DFT results

According to DFT-PBE, As₃LaSb₂ (space group No. 187) has a Voigt–Reuss–Hill shear modulus of 29.65 GPa, an E_VRH of 76.29 GPa, an elastic stiffness coefficient c11 of 84.94 GPa, an elastic stiffness coefficient c12 of 41.04 GPa, an elastic stiffness coefficient c13 of 45.17 GPa and an elastic stiffness coefficient c33 of 108.1 GPa.

According to MACE-MPA-0 (machine-learned potential), Mn₂SnV (space group No. 225) has an aggregate compressional wave velocity VP of 4.872 km s⁻¹, a transverse wave speed cT in a polycrystalline solid of 2.638 km s⁻¹ and a ΘD (elastic) of 363.3 K.

According to PBE+D3(BJ), AsHfI (space group No. 156) has a V/N of 27.3 Å3/atom.

According to DFT-PBEsol, ScAlN2 (space group P4/mmm) (-0.8% biaxial strain in the (100) plane) has a calculated energy gap of 0.53 eV.

According to DFT-PBEsol, AlLuO₃ (space group No. 167) has a V/N of 9.9 Å3/atom.

According to optB86b-vdW, Be (space group No. 194) (-0.8% biaxial strain parallel to (0001)) (remark: without LO-TO splitting) has a highest optical phonon frequency at Γ of 692 cm^-1.

At the SevenNet-0 (machine-learned potential) level, Ge₂SrZn₂ (space group No. 139) (+2% biaxial strain in (001), no Poisson relaxation) shows an E(ε) − E(0) of 5.087 meV atom⁻¹ and a direction-averaged in-plane stress σip (positive for tension) of 1.839 GPa.

At the SevenNet-l3i5 (machine-learned potential) level, CoFeNi₆ (space group No. 123) shows a lowest zone-center optical phonon frequency (negative if imaginary) of 145.3 cm^-1.

According to DFT (LDA), Ba2LaRuO6 (space group R-3) has a highest spin moment of any atom of 1.866 μB. Measurements on Ba2LaRuO6 (P-1) find an ordered moment of 1.96 μB (powder, for Ru, neutron diffraction).

At the HSE06@PBE level, Al₅As₄P (space group No. 82) (-3% biaxial strain parallel to (001)) shows a calculated energy gap of 1.86 eV.

According to DFT (LDA), GeSi4C5 (space group I-4m2) (+1.2% uniaxial strain along [110]) has an E(ε) − E(0) of 1.603 meV atom⁻¹ and a uniaxial stress (+ tensile, − compressive) of 4.091 GPa.

At the HSE06+D3(BJ) level, AsGa₂Sb (space group No. 25) (remark: doubtful: the step to a band edge, which was taken from another method's bands, may not hold here) shows a calculated energy gap of 0.00 eV. Measurements on GaAs0.5Sb0.5 (alloy, F-43m) find a band gap of 0.81 eV.

At the DFT-HSE06 level, AlO₄Ta (space group No. 36) shows a calculated energy gap of 4.90 eV.

According to optB88-vdW, Ge₄WZr (space group No. 3) (+1% biaxial strain parallel to (001)) has a mean density of states in a window of roughly ±0.4 eV centred on EF of 0.366 states/eV per atom.

According to PBE0@PBE, a two-dimensional crystal of In₆SSe₅ (-1% in-plane biaxial strain) (remark: doubtful) has an ionization potential (IP) of 6.84 eV.

At the DFT-PBE level, AuH₂NaO₂ (space group No. 6) (4 GPa) shows a mean density of states in a window of roughly ±0.2 eV centred on EF of 0.116 states/eV per atom.

According to DFT-PBE, Co₂O₅Sr₂ (space group No. 123) (spin-restricted) has a lattice parameter a of 5.376 Å, a lattice parameter c of 3.784 Å, a ρ_calc of 5.666 g cm⁻³ and an average distance from each atom to its closest neighbor of 2.041 Å.

According to rSCAN, HfN₆Ti₄Zr (space group No. 156) has a mean density of states in a window of roughly ±0.4 eV centred on EF of 0.381 states/eV per atom.

According to DFT-PBE, InLiY₂Zn₈ (space group No. 47) has a lattice parameter a of 4.427 Å, a b-axis lattice constant of 6.558 Å, a lattice parameter c of 7.700 Å, a ρ_calc of 6.111 g cm⁻³ and an average distance from each atom to its closest neighbor of 2.693 Å.

At the DFT-PBEsol level, Mg4S3Te (space group P3m1) (remark: doubtful) shows a total (electronic + ionic) dielectric constant of 7.4.

According to BLYP, HfO₄Zr (space group No. 7) (-4.5% biaxial strain parallel to (001)) has an average electron effective mass of 1.05 m_e.

According to DFT-PBE, Fe4Co3Pt (space group P4/mmm) has a ΔEf of -0.05 eV/atom.

According to PET-OMAD-S (machine-learned potential), Si₄TaW (space group No. 65) has a V/N of 13.9 Å3/atom.

At the Stillinger-Weber (force field) level, beta-HgS (space group F-43m) shows a bulk modulus B of 69 GPa. As measured, HgS (phase not stated) has a bulk modulus of 68.6 GPa.

According to DFT-PBEsol, Ni₂Pt (space group No. 10) (+1.5% biaxial strain in (001), no Poisson relaxation) has an average distance from each atom to its closest neighbor of 2.533 Å, a shortest Ni–neighbor distance in the first coordination shell of 2.521 Å and a distance from Ni to its farthest first-shell neighbor of 2.763 Å.

According to SCAN, zinc-blende GeSi (+2.4% biaxial strain parallel to (110)) has a V/N of 22.2 Å3/atom.

According to LDA (VWN), CoCuAl2 (space group Cmme) (+3% biaxial strain in the (001) plane, other dimensions held) has a mean density of states in a window of roughly ±0.2 eV centred on EF of 0.138 states/eV per atom.

At the CHGNet 0.3.0 (machine-learned potential) level, rock-salt LaAs (space group Fm-3m) (-1.2% biaxial strain in the (001) plane) shows a V/N of 28.8 Å3/atom. In the lab, unstrained LaAs (Fm-3m) shows a volume of 29.09 Å³/atom (diffraction).

According to PET-OMAD-S (machine-learned potential), Ge₃N₈SiSn₂ (space group No. 8) has a bulk modulus B of 210 GPa.

According to DFT (LDA), CoGeRuSi (space group No. 4) has a highest spin moment of any atom of 0.477 μB.

At the DFT-HSE06 level, In8P3As5 (space group Pm) shows a calculated minimum direct band gap of 0.719 eV.

At the DFT-PBEsol level, GeSi₃Ti₃Zr (space group No. 6) (+2.4% biaxial strain parallel to (001)) shows a V/N of 15.9 Å3/atom.